Lu2YAl3O9 (No. 65) was studied in HSE06@PBE, where its calculated energy gap equals 4.80 eV. Sn3Ge4Si5 (P3m1) (-1.5% biaxial strain in the (0001) plane) was studied in TASK, where its calculated energy gap equals 0.00 eV. Within GW (G0W0 from PBE), ordered RuGe0.25Si0.75 (No. 146) (+2.4% strain along [0001], no Poisson relaxation) (remark: doubtful: the step to a band edge, which was taken from another method's bands, may not hold here) is found to have a calculated energy gap of 0.27 eV. Within B3LYP, wurtzite CdTe (P63mc) is found to have a calculated energy gap of 1.62 eV. In the lab, CdTe (P63mc) shows a band gap of 1.47 eV (film, UV-Vis absorption). Within DFT (r2SCAN), NbReS2Se2 (No. 160) is found to have a calculated energy gap of 0.00 eV. Within HSE06@PBE, Zn8S5Se3 (P3m1) is found to have a calculated energy gap of 2.50 eV. Within DFT-PBEsol, InGa2Al2N5 (No. 160) (ε_biax = -1.6% in the (11-20) plane) is found to have a calculated energy gap of 1.00 eV. Within HSE06@PBE, CdZn2S2Se (No. 156) (ε_biax = +2.4% in the (0001) plane) is found to have a calculated energy gap of 1.69 eV.